{"compound": "In7PAs6", "space_group": "R3m, #160", "system": "-1% [11-20] uniaxial strain", "method": "r²SCAN", "theoretical smallest valence-to-conduction band gap at the same k-point [eV]": 0.148}
{"compound": "MgBeGe2P4", "space_group": "I-4", "system": "on the lattice of MgBeSi2P4", "method": "LAK", "theoretical smallest valence-to-conduction band gap at the same k-point [eV]": 1.832}
{"compound": "AgInGeSe4", "space_group": "I-4", "system": "+1% uniaxial strain along [001]", "method": "r²SCAN", "theoretical smallest valence-to-conduction band gap at the same k-point [eV]": 1.343}
{"compound": "ZrSe2", "space_group": "I-42d, #122", "experiment": "ZrSe2 (P-3m1): smallest direct gap = 1.61 eV", "method": "HSE06@PBE", "theoretical smallest valence-to-conduction band gap at the same k-point [eV]": 2.794}
{"compound": "Ga2Al3P4As", "space_group": "Imm2, #44", "system": "-1.2% (010) biaxial strain", "method": "HISS", "theoretical smallest valence-to-conduction band gap at the same k-point [eV]": 2.448}
{"compound": "Ba2OTe", "space_group": "P4/nmm", "system": "+3% shear strain between [001] and [100]", "experiment": "unstrained Ba2OTe (P4/nmm): band gap = 2.93 eV (single crystal, optical absorption edge)", "method": "CAM-B3LYP", "theoretical smallest valence-to-conduction band gap at the same k-point [eV]": 5.391}
{"compound": "RbNaSn2Cl6", "space_group": "R3, #146", "method": "B3PW91", "theoretical smallest valence-to-conduction band gap at the same k-point [eV]": 4.492}
{"compound": "BeCd2O3", "space_group": "Imm2, #44", "system": "-2.4% biaxial strain parallel to (001), zero out-of-plane strain", "method": "LDA", "theoretical smallest valence-to-conduction band gap at the same k-point [eV]": 0.498}
{"compound": "AuGaS2", "space_group": "R-3m, #166", "method": "SG4", "theoretical smallest valence-to-conduction band gap at the same k-point [eV]": 1.395}
{"compound": "CaSnWO6", "space_group": "P312, #149", "method": "DD-RSH-CAM", "theoretical smallest valence-to-conduction band gap at the same k-point [eV]": 5.662}
{"compound": "CsKSe", "space_group": "P4_2/mmc, #131", "system": "in the CsRbSe lattice", "method": "HSE06", "theoretical smallest valence-to-conduction band gap at the same k-point [eV]": 2.520}
{"compound": "Ga2S2Te", "space_group": "I41md", "system": "+1.5% biaxial strain in the (110) plane, other dimensions held", "method": "LDA", "theoretical smallest valence-to-conduction band gap at the same k-point [eV]": 1.864}
{"compound": "Sr2Nb2O7", "space_group": "C2/m, #12", "experiment": "Sr2Nb2O7 (layered perovskite, Cmc21): band gap = 3.9 eV", "method": "HSE06", "theoretical smallest valence-to-conduction band gap at the same k-point [eV]": 5.772}
{"compound": "YAP (YAlO3)", "system": "-1.6% (001) biaxial strain", "method": "HSE06", "theoretical smallest valence-to-conduction band gap at the same k-point [eV]": 7.200}
{"compound": "HgBe4Se4Te", "space_group": "Imm2", "method": "HSE06", "theoretical smallest valence-to-conduction band gap at the same k-point [eV]": 2.315}
{"compound": "zinc-blende CdS", "space_group": "F-43m", "experiment": "band gap = 2.4 eV (zincblende, 300 K, direct)", "method": "LDA", "theoretical smallest valence-to-conduction band gap at the same k-point [eV]": 0.860}